LDA run on Ga6 S1 Se2 Te3, isolated sheet, biaxial strain ε∥ = +2% (remark: doubtful) finished: electron affinity (EA) = 4.53 eV
MACE-MPA-0 (machine-learned potential) run on cubic Ag [Fm-3m] finished: average volume per atom = 18.0 Å³/atom [measured: volume = 17.05 Å³/atom (293 K, diffraction)]
PBEsol run on ordered Zr0.5Ti0.5Te2, isolated sheet, biaxial strain ε∥ = +3% (remark: doubtful) finished: electronic DOS in a window of about ±0.2 eV centered on the Fermi energy = 0.297 states/eV per atom
MACE-MPA-0 (machine-learned potential) run on orthorhombic C1 O4 Si1 [C2221] finished: average volume per atom = 10.6 Å³/atom
RPBE+D3 run on monoclinic As3 Bi1 Cu4 S4 [Pm], (001)-plane biaxial strain: +0.8% (remark: doubtful: the average over energy may be far from the value at the Fermi level itself, and can even change the other way) finished: electronic DOS in a window of about ±0.4 eV centered on the Fermi energy = 0.122 states/eV per atom
PBE run on zinc-blende BeS, [001] axis strained uniaxially by -1% finished: theoretical electronic band gap = 3.03 eV [measured: unstrained BeS (F-43m): band gap = 5.5 eV]
PET-OMat-S (machine-learned potential) run on orthorhombic Nb2WVO8 (niobium tungsten vanadium oxide) [Pmmm] (remark: doubtful: it relaxed to a cell whose proportions differ from the given one's by over 8%) finished: average volume per atom = 12.1 Å³/atom
HSEsol run on WMoO6, sheet (remark: doubtful) finished: electron affinity (EA) = 8.74 eV
LDA run on Ag2Cu2PF [P4mm] finished: average volume per atom = 14.4 Å³/atom
LDA run on monoclinic Cd1 S3 Se3 Zn5 [Cm], (100)-plane biaxial strain: -1.5% finished: distance from selenium to the furthest atom in its first coordination sphere = 2.544 Å, relative change in the (100) interplanar spacing = 1.036 %
PBEsol run on anatase TiO2 [I41/amd] (remark: without LO-TO splitting) finished: maximum zone-center phonon frequency (no LO-TO splitting) = 623 cm⁻¹ [measured: highest zone-centre phonon = 639 cm⁻¹ (anatase, powder, Raman)]
r2SCAN run on GaSc3O6 [R3] (remark: doubtful) finished: orientationally averaged effective hole mass (harmonic average) = 1.603 m0
PBEsol run on monoclinic Al3 As2 In1 N2 [C2] finished: density ρ = 4.672 g cm⁻³, average nearest-neighbor distance = 2.089 Å, cell length a = 11.03 Å, unit-cell parameter b = 5.098 Å, c-axis lattice parameter = 5.253 Å, conventional unit-cell parameter β = 115.9 °
LDA run on CuSnO2 [P4mm] finished: Fermi velocity averaged over the Fermi surface = 3.444 10⁵ m/s
PBE run on wurtzite CdS [P63mc], -2.4% biaxial strain parallel to (0001), zero out-of-plane strain (remark: doubtful) finished: direction-averaged optical dielectric constant = 6.048, polarization-averaged long-wavelength refractive index = 2.459 [measured: unstrained CdS (wurtzite, P63mc): electronic permittivity = 5.31, refractive index = 2.529]
RPBE run on ordered W0.5Mo0.5S2, isolated sheet finished: ionisation energy = 5.61 eV
LDA run on HfZrN2Br2, sheet, +1.5% uniaxial strain in its plane, at right angles to a shortest lattice vector finished: average nearest-neighbor distance = 2.348 Å, thickness t measured between outermost atomic centres = 6.429 Å, d_min(Br–first shell) = 2.823 Å, distance from bromine to the furthest atom in its first coordination sphere = 3.169 Å, in-plane lateral strain = -0.613 %
PBEsol+D3(BJ) run on TeF4 [P212121], +4.5% shear strain between [001] and [010] finished: electron effective mass = 1.17 m0
rigid-ion Morse (force field) run on MgGeO3 [C2/m] finished: minimum optical phonon frequency ω_min at the Γ point (imaginary modes negative) = 112.6 cm⁻¹
PBEsol run on ScGaN2 [P-4m2] finished: εs = 12.3
WC run on cubic Cs2YAgF6 (cesium yttrium silver fluoride) [Fm-3m], (110)-plane biaxial strain: +1.5% finished: electron effective mass = 0.50 m0
PBE run on orthorhombic TlScTi2S6 (thallium scandium titanium sulfide) [Pmm2] (remark: doubtful) finished: electron effective mass = 1.32 m0
PBEsol run on AlB2-type ThAl2, +2.4% [0001] uniaxial strain, lateral dimensions fixed (remark: without LO-TO splitting) finished: maximum zone-center phonon frequency (no LO-TO splitting) = 393 cm⁻¹
PBE run on rhombohedral ScInGa2O6 (scandium indium gallium oxide) [R3] finished: minimum optical phonon frequency ω_min at the Γ point (imaginary modes negative) = 133.1 cm⁻¹, direction-averaged optical dielectric constant = 4.710, polarization-averaged long-wavelength refractive index = 2.170, birefringence (ne − no) = -0.068